Calculated properties

CaYCu4 [F-43m, cubic]
functional: rSCAN
atomic volume: 16.9 Å³ per atom

CdBi2Te2Se2 [C2, monoclinic]
functional: DFT (LDA)
atomic volume: 29.8 Å³ per atom

MoN [P63/mmc, hexagonal], -0.75% uniaxial strain along [0001]
functional: HSE12
atomic volume: 9.7 Å³ per atom
experiment: unstrained MoN (P63mc): volume 10.01 Å³/atom (diffraction)

TaSi [Cmcm]
functional: DFT (r2SCAN)
atomic volume: 15.1 Å³ per atom

CsAuCdTe2 [Cmme, orthorhombic]
functional: DFT (r2SCAN)
atomic volume: 37.4 Å³ per atom

Na2SrSnCl6 [R3]
functional: B3LYP+SOC
atomic volume: 29.9 Å³ per atom

Ba4H4At3Cl [I4mm, tetragonal]
functional: DFT (PBEsol)
atomic volume: 28.1 Å³ per atom

Sr2PbSnO6 [P21/c, monoclinic]
functional: r2SCANh
atomic volume: 13.8 Å³ per atom